Calculated properties

La$_8$Ir$_3$Pt$_2$ in P-1
functional: r²SCAN
mean atomic volume: 30.7 A^3/atom

Ni$_2$CrSe$_4$ in Imma
functional: r²SCAN
mean atomic volume: 18.7 A^3/atom

Hf$_6$FeAs$_2$ in P-62m
functional: r²SCAN
mean atomic volume: 18.8 A^3/atom

KTl2TcI8 in P2/m
functional: r2SCAN+rVV10
mean atomic volume: 39.6 A^3/atom

Hf6ZnAl in P4/mmm
functional: r²SCAN
mean atomic volume: 19.9 A^3/atom

Ca$_2$CuAu$_3$ in Fmmm
functional: r²SCAN
mean atomic volume: 21.8 A^3/atom

Cs$_2$AgCl$_2$F$_2$ in Cmce
functional: r2SCAN+rVV10
mean atomic volume: 26.1 A^3/atom

La$_3$MgNi$_2$ in P4/mmm
functional: r²SCAN
mean atomic volume: 25.3 A^3/atom

Li$_3$CePa$_2$Se$_6$ in C2/m
functional: r²SCAN
mean atomic volume: 24.2 A^3/atom

Tl2Ta2(HP5O16)(PO4)2 in P21/m
functional: r²SCAN
mean atomic volume: 14.3 A^3/atom
measured: volume 14.17 Å³/atom (diffraction)

Y$_2$Ni$_{16}$Ga in R3m
functional: r²SCAN
mean atomic volume: 12.4 A^3/atom

Y$_6$Au$_5$Ga in Immm
functional: r²SCAN
mean atomic volume: 23.1 A^3/atom

Sc$_2$MnRu$_3$ in P6$_3$/mmc
functional: r²SCAN
mean atomic volume: 16.1 A^3/atom

Sc2NiZn16 in R3m
functional: r²SCAN
mean atomic volume: 14.7 A^3/atom

Y$_{12}$Fe$_6$Bi in Im-3
functional: r²SCAN
mean atomic volume: 25.3 A^3/atom

Sr$_6$Ca$_2$Mn$_3$Fe$_5$O$_{24}$ in P2
functional: r2SCAN+U
mean atomic volume: 11.1 A^3/atom